Sc₂InAlN₄ (space group Cm), neutral antisite scandium on the aluminum sublattice, 32 atoms per supercell | PBEsol0 | computed largest energy gap near the Fermi level: 3.020 eV | computed ε(lowest unoccupied) − ε(highest occupied): 3.020 eV
Al₂GaP₂As (space group Imm2), neutral antisite aluminum on the gallium sublattice, 30 atoms per supercell | PBE+D3 | computed largest energy gap near the Fermi level: 1.449 eV | computed ε(lowest unoccupied) − ε(highest occupied): 1.449 eV
cubic magnesium dioxide | HSE06@PBE | computed largest energy gap near the Fermi level: 6.168 eV | computed ε(lowest unoccupied) − ε(highest occupied): 6.168 eV [measured: MgO2 (Pa-3): optical gap 4.41 eV (nanostructure, UV-Vis absorption)]
CdZnW₂O₈ (space group P2) | HSE06@PBE | computed largest energy gap near the Fermi level: 4.679 eV | computed ε(lowest unoccupied) − ε(highest occupied): 4.679 eV